{"compound": "orthorhombic elemental antimony", "space_group": "Cmmm, no. 65", "method": "DFT-PBEsol", "volume [Å^3/atom]": 29, "measured": "Sb (R-3m): volume = 30.20 Å³/atom (diffraction)"}
{"compound": "VMnCo6", "space_group": "P-6m2", "method": "DFT-PBEsol", "volume [Å^3/atom]": 10}
{"compound": "L12 Fe3Pt", "space_group": "Pm-3m", "method": "DFT-r2SCAN", "volume [Å^3/atom]": 13, "measured": "volume = 12.97 Å³/atom (diffraction)"}
{"compound": "trigonal Nb3Co8Ni", "space_group": "P3m1, no. 156", "system": "P = 12 GPa", "method": "DFT-PBEsol", "volume [Å^3/atom]": 11}